DFT-LDA gives Cd₆S₂SeTe₃ (Cm) a cell length a of 16.08 angstrom, a unit-cell edge length b of 4.341 angstrom, a c of 10.30 angstrom, a crystal density of 5.756 g/cm3, a mean NN distance of 2.594 angstrom and a β (conventional cell) of 105.6 deg.

r2SCAN meta-GGA predicts that ε-FeSi (+1% equibiaxial strain in (111)) has a cell length a of 4.427 angstrom, a crystal density of 6.428 g/cm3, a mean NN distance of 2.266 angstrom, a shortest bond length from Fe to its first coordination sphere of 2.249 angstrom, a maximum first-shell bond length around iron of 2.728 angstrom and a lattice strain perpendicular to the (111) planes of -0.503 %. Experimentally, unstrained FeSi (B20, P213) has a = 4.483 Å. Experimentally, unstrained FeSi (cubic, P213) has a density of 6.1 g/cm³ (298 K).

DFT (PBEsol) gives B2 RuSi a cell length a of 2.910 angstrom, a crystal density of 8.701 g/cm3, a mean NN distance of 2.520 angstrom, a shortest bond length from Si to its first coordination sphere of 2.520 angstrom and a maximum first-shell bond length around silicon of 2.520 angstrom. As measured, RuSi (Pm-3m) has a = 2.9 Å (α, CsCl type) and a density of 8.5 g/cm³ (β, B2).

DFT (PBE) predicts that HInO₂ (Pmn2₁) (-3.6% equibiaxial strain in (001)) has a cell length a of 3.217 angstrom, a unit-cell edge length b of 4.475 angstrom, a c of 5.534 angstrom, a crystal density of 6.162 g/cm3, a mean NN distance of 1.426 angstrom and a lattice strain perpendicular to the (001) planes of 2.995 %. As measured, HInO2 (Pmn21) has a = 3.27, b = 4.56, c = 5.26 Å (diffraction, on the paper's own axes). As measured, unstrained HInO2 (Pmn21) has a density of 6.25 g/cm³ (X-ray density).

rVV10 predicts that GeSb₂S₂Te₂ (R3m) (+3% equibiaxial strain in (0001)) has a cell length a of 4.264 angstrom, a c of 38.73 angstrom, a crystal density of 5.191 g/cm3, a mean NN distance of 2.898 angstrom, a shortest bond length from Sb to its first coordination sphere of 2.942 angstrom and a maximum first-shell bond length around antimony of 3.055 angstrom.

DFT (PBEsol) predicts that Ni₂AuSn (Cmcm) ([100] axis strained uniaxially by +2.4%) has a cell length a of 6.212 angstrom, a unit-cell edge length b of 8.676 angstrom, a c of 4.241 angstrom, a crystal density of 12.58 g/cm3, a mean NN distance of 2.584 angstrom and a shortest bond length from Sn to its first coordination sphere of 2.575 angstrom.

DFT-LDA predicts that SrMg₄Ti (P6̄m2) has a cell length a of 5.852 angstrom, a c of 10.24 angstrom, a crystal density of 2.545 g/cm3 and a mean NN distance of 2.896 angstrom.

PBE+D3(BJ) gives MoTiS₄ (P3̄m1) (+3% equibiaxial strain in (0001)) a cell length a of 3.315 angstrom, a c of 23.43 angstrom, a crystal density of 4.052 g/cm3, a mean NN distance of 2.435 angstrom, a shortest bond length from S to its first coordination sphere of 2.428 angstrom and a maximum first-shell bond length around sulfur of 2.439 angstrom.

PBE+D3(BJ) gives ordered Hf₀.₆Zr₀.₄S₂ (C2/m) ([010] axis strained uniaxially by +2%) a cell length a of 31.16 angstrom, a unit-cell edge length b of 3.686 angstrom, a c of 5.720 angstrom, a crystal density of 5.250 g/cm3, a mean NN distance of 2.538 angstrom and a shortest bond length from Zr to its first coordination sphere of 2.553 angstrom.

DFT (PBEsol) gives SnSi₄C₃Ge₂ (P3m1) a cell length a of 3.119 angstrom, a c of 17.15 angstrom and a crystal density of 4.739 g/cm3.

DFT-LDA gives MoCu₅ (R3̄c) a cell length a of 4.412 angstrom, a c of 25.24 angstrom, a crystal density of 9.684 g/cm3, a mean NN distance of 2.516 angstrom, a shortest bond length from Cu to its first coordination sphere of 2.488 angstrom and a maximum first-shell bond length around copper of 2.581 angstrom.

DFT (PBE) predicts that CsRbFCl (P4mm) ([110] axis strained uniaxially by +1.5%) has a cell length a of 4.496 angstrom, a c of 7.107 angstrom, a crystal density of 3.154 g/cm3, a mean NN distance of 2.943 angstrom, a shortest bond length from Rb to its first coordination sphere of 2.698 angstrom and a maximum first-shell bond length around rubidium of 2.698 angstrom.